Simulation summary

orthorhombic PbHfO₃ [Pbam] by HSE06+D3 -> volume per atom 13.8 A^3/atom [expt.: volume 14.10 Å³/atom (100 K, diffraction)]
CdI2-type TiCl₂ by vdW-DF3-opt2 -> magnetization M 0.00 μB/atom
X2-Y₂SiO₅ by revPBE+D3 -> cell length a 14.432 Å, unit-cell parameter b 6.743 Å, cell length c 10.415 Å, lattice angle β 122.11 deg [expt.: a = 14.406, b = 6.728, c = 10.421 Å (diffraction, on the paper's own axes)]
chalcopyrite CdSnP₂ by DFT (r2SCAN) -> Debye temp. 288 K [expt.: Debye temperature 264 K (chalcopyrite)]
demicheleite-(I) (BiSI) by RPBE (remark: it relaxed far from the starting structure) -> formation energy -0.41 eV/atom [expt.: formation enthalpy -120 kJ/mol (at 298 K, by electromotive force measurements)]
inverse spinel NiFe2O4 [Imma] by DFT (r2SCAN) -> crystal cohesive energy 5.19 eV/atom
Ba₄Ru₃O₁₀ [Cmce] by rev-vdW-DF2 -> formation energy -2.12 eV/atom
ErPdSb [F-43m] by DFT (r2SCAN) -> cell length a 6.520 Å [expt.: a = 6.472 Å (single crystal, single-crystal X-ray diffraction)]
alpha-Sn [Fd-3m] by HSEsol (remark: the same as without the splitting, since it has no polar mode) -> frequency of the highest optical mode at Γ with LO–TO splitting 199 cm^-1 [expt.: zone-centre LO phonon 6 THz (α, 90 K, inelastic neutron scattering)]
LiF [Fm-3m] by HSEsol -> cell length a 3.964 Å [expt.: a = 4.026 Å (cubic, 298 K, asymmetric X-ray film method)]
Cr₂AlC MAX phase [P6₃/mmc] by BLYP -> C33 312 GPa, C44 110 GPa, C66 120 GPa
hcp Cd by r²SCAN+D4 -> cell length a 2.949 Å, cell length c 5.753 Å [expt.: a = 2.97, c = 5.61 Å (hcp, 298 K)]
3R-CuFeO₂ by revPBE+D3 (remark: without LO-TO splitting) -> highest-frequency Γ mode without LO–TO splitting 632 cm^-1 [expt.: highest zone-centre phonon 692.3 cm⁻¹ (rhombohedral delafossite, single crystal, Raman spectroscopy)]
body-centered tetragonal In by optB88-vdW -> C33 37.9 GPa, C44 4.8 GPa, C66 3.7 GPa [expt.: C33 44.6 GPa (tetragonal, In type), C44 6.51 GPa (tetragonal, single crystal, 300 K, adiabatic), C66 12.1 GPa (tetragonal, single crystal)]
AlSb [F-43m] by DFT-PBEsol (remark: without LO-TO splitting) -> highest-frequency Γ mode without LO–TO splitting 311 cm^-1 [expt.: highest zone-centre phonon 319 cm⁻¹ (infrared reststrahlen reflectivity)]
FeSiO3 [Pbca] by HSEsol -> effective isotropic shear modulus μ 54.9 GPa, polycrystalline elastic modulus E 137 GPa, ν_iso 0.247, C11 150 GPa, C12 63.4 GPa, C13 33.2 GPa [expt.: shear modulus 52 GPa (ferrosilite (orthorhombic pyroxene), single crystal, 298 K, isotropic average), Poisson's ratio 0.28 (295 K, Voigt-Reuss-Hill average of measured elastic constants)]
LiYF4 [I41/a], on the r2SCAN structure by r²SCANh -> theoretical E_g 9.98 eV [expt.: band gap 10.48 eV]
Ba₂YGaTe₅ [Cmc2₁] by BLYP -> formation energy -1.40 eV/atom
half-Heusler TiNiSb by HSEsol -> volume per atom 16.8 A^3/atom [expt.: volume 16.92 Å³/atom (diffraction)]
skutterudite CoAs₃ [Im-3] by r²SCANh -> theoretical smallest direct band-gap energy E_g,dir 0.63 eV [expt.: band gap 0.25 eV (thermal gap, approximate)]
hexagonal Na3Sb [P63/mmc], on the r2SCAN+rVV10 structure by HISS -> theoretical smallest direct band-gap energy E_g,dir 1.34 eV [expt.: band gap 1.1 eV (α)]
Cr₅Si₃ [I4/mcm] by RPBE (remark: in its own antiferromagnetic order) -> magnetization M 0.00 μB/atom
Ba₂YCu₄O₈ (Y124) by BEEF-vdW -> magnetization M 0.00 μB/atom
TmPt₂ [Fd-3m] by DFT-PBE (remark: 4f moments left out) -> magnetization M 0.00 μB/atom